Calculated properties

| Crystal | Symmetry | Case | lab value | Theory | Result |
|---|---|---|---|---|---|
| Ta2NbCN2 | Imm2 | -2% biaxial strain in the (001) plane | - | GGA-PBE | average DOS within approximately ±0.4 eV of the Fermi level 0.237 states/eV per atom; E_strain 18.04 meV atom⁻¹; average in-plane normal stress (+ tensile, − compressive) -12.41 GPa |
| 2H-TaS2 | P6_3/mmc, hexagonal | - | formation enthalpy = -354 kJ/mol, or -1.223 eV/atom (powder, Kubaschewski's thermochemical tables) | optB88-vdW | ΔE_f -1.31 eV atom⁻¹ |